Simulation summary

CdNi2O4 in I41/a / PET-OMat-S (machine-learned potential) / mean atomic volume 11 A^3/atom
HfSi2N4 in I-42d, keeping the GeSi2N4 lattice / r²SCAN0 / computed minimum direct band gap 5.282 eV
GaB2N2P in P3m1, pressure: 10 GPa / PW91 / computed Eg 0.5 eV
Hf4W in P-3m1, pressure: 0.5 GPa / PBEsol / density of electronic states g(E) within roughly 0.2 eV on either side of the Fermi level 0.941 states/eV per atom
Al2O3 in R3m, -1% biaxial strain in the (0001) plane / PET-OMAD-S (machine-learned potential) / E_strained − E_unstrained 3.403 meV per atom / average of the two in-plane principal stresses (tension taken as positive) -6.087 GPa
ZnSiN2 in R3m, +1.6% isotropic strain within the (0001) plane / PBEsol / computed Eg 0.6 eV
ZrGa8 in I4/mmm / AM05 / computed Eg 0.0 eV
wurtzite GaN in P63mc / GFN1-xTB (tight binding) / C44 42.48 GPa / ν (Hill average) 0.271 / estimated Vickers hardness (empirical correlation) 7.991 GPa / polycrystalline longitudinal sound velocity 5.600 km/s / transverse acoustic velocity vT in polycrystalline form 3.141 km/s / Debye temperature derived from elastic moduli 443.1 K; vs expt.: C44 105 GPa (298 K), Poisson's ratio 0.18 (single crystal, 298 K), Vickers hardness 12 GPa, longitudinal speed of sound 7.8 km/s (from the single-crystal elastic constants), transverse speed of sound 4.444 km/s (single crystal, average of measured single-crystal elastic constants), Debye temperature 600 K (wurtzite)
LuFe6Ge3Si3 in P-6m2 / vdW-DF-C09 / density of electronic states g(E) within roughly 0.4 eV on either side of the Fermi level 0.825 states/eV per atom / spin polarization around the Fermi energy -45.04 % / maximum local spin moment 1.150 μ_B
PdNi3GeSi3 in Pm, pressure: 12 GPa / PBE / lattice parameter along the a axis 5.277 Å / b 3.312 Å / cell length c 5.712 Å / volumetric mass density 7.310 g cm⁻³ / mean NN distance 2.300 Å / shortest Pd nearest-neighbour distance 2.343 Å
SnGe3Si2N8 in Pm, +1.6% uniaxial strain along [100] / PBE+D3(BJ) / electron band mass 0.31 m_e
TiBr3, freestanding sheet, +1.5% equibiaxial in-plane strain / PBEsol / magnetic moment 0.2 μB per atom